Simulation summary

Crystal, Symmetry, Case, Theory, Remark, Result, experimental value
Mg₂Ir₂Al, "Immm, no. 71", -, HSE06, -, calculated band gap 0.0 eV, -
Ba₃LaTa₂O₉, "P-3m1, no. 164", -, r2SCAN, -, lattice constant a 5.975 Å; lattice constant c 7.538 Å, -
Ba2AgO6I, R-3, "Te substituting for I, 1 in 4", HSE06, doubtful: it includes the strain energy of another functional's geometry, substitution energy -1.3 eV, -
Mg₈AuAl₂, "Immm, no. 71", "neutral hydrogen in an interstitial position (Hᵢ), 44-atom cell", HSE06, -, density of states within about 0.4 eV of the Fermi level 0.289 states/eV per atom, -
Au2ZnGeS4, Pmn21, -, PBEsol, doubtful, hole mass (harmonic mean over directions) 0.822 m_e, -
rubidium magnesium chloride, "P6₃/mmc, no. 194", "neutral rubidium monovacancy (V_Rb) (site 2 of 2), 40-atom cell", r2SCAN, "doubtful: the moment doesn't fit the electron count, so bands are partly filled on this k-mesh", net spin moment of the cell 0.865 μB; largest spin moment on one atom 0.171 μB, -
chalcopyrite copper aluminum disulfide, -, "substitutional iron on the aluminum site (Fe_Al), 1 in 8", r2SCAN, -, lattice constant a 5.293 Å; lattice constant c 10.48 Å; mean distance from the doped site to its 4 nearest neighbours 2.285 Å; change in volume per atom 0.184 %, -
(010) YHOS surface, "P2₁/m, no. 11", 9.7 Å film, LDA, -, ionization potential 5.1 eV, -
(11-20) LiMnIrO₆ surface, "P312, no. 149", 10.0 Å film, HSE06, -, net moment 0.4 μB per atom, -
(100) LaSc₂Ga₂ surface, "I4/mmm, no. 139", 4.4 Å film, HSE06, -, density of states within about 0.2 eV of the Fermi level 0.960 states/eV per atom, -
(001) SnGe₂ surface, "I4₁/amd, no. 141", "13.5 Å film, hydrogen-capped", r2SCAN, -, ionization potential 4.6 eV, -
CoCu6Al, R-3m, -, PBEsol, -, elastic constant C44 34.73 GPa; largest spin moment on one atom 1.391 μB, -
ordered In₀.₈₇₅Al₀.₁₂₅N, "P3m1, no. 156", "neutral nitrogen monovacancy (V_N) (site 1 of 8), 48-atom cell", B3PW91, doubtful, net spin moment of the cell 0.000 μB; largest spin moment on one atom 0.001 μB, -
Mg2Cd2SeTe3, Amm2, -, EV93, -, mean electron mass 0.18 electron masses, -
tetragonal calcium titanate, -, -, MACE-MPA-0 (machine-learned potential), -, volume 12 Å³ per atom, "volume 11.76 Å³/atom (298 K, diffraction)"
ZrIn₂Al, "I4/mmm, no. 139", "substitutional silicon on the aluminum site (Si_Al), 1 in 9", r2SCAN, -, lattice constant a 4.123 Å; lattice constant c 9.682 Å; mean distance from the doped site to its 12 nearest neighbours 3.077 Å; change in volume per atom -0.287 %, -
(100) PuOs₂Si₂ surface, "I4/mmm, no. 139", 8.2 Å film, LDA, doubtful: it includes the strain energy of another functional's geometry, surface energy 2.6 J/m², -
dihafnium silicide, "I4/mcm, no. 140", "substitutional platinum on the hafnium site (Pt_Hf), 1 in 16", PBEsol, -, substitution energy 0.6 eV, -
WB4, P63/mmc, "(10-10) surface, 10.2 Å film", PBEsol, -, work function 5.4 eV, -
Mn₆CN₂, "P-31m, no. 162", -, PBEsol, -, density of states within about 0.4 eV of the Fermi level 0.901 states/eV per atom; spin polarisation near the Fermi level 15.40 %; largest spin moment on one atom 1.689 μB, -
MnCoB₂, "Pmc2₁, no. 26", "neutral boron monovacancy (V_B) (site 1 of 2), 32-atom cell", r2SCAN, -, largest shift of a host atom 0.096 Å, -
ordered Mg₁.₅Cd₀.₅Hf₂Pt₃, "Pm, no. 6", -, r2SCAN, -, volume 19 Å³ per atom, -
ordered PbS₀.₂₅Se₀.₅Te₀.₂₅, "P4/mmm, no. 123", -, r²SCAN+rVV10, -, volume 30 Å³ per atom, -
Ca₄Zn₃Sn, "R-3m, no. 166", -, PBEsol, -, density of states within about 0.4 eV of the Fermi level 0.596 states/eV per atom, -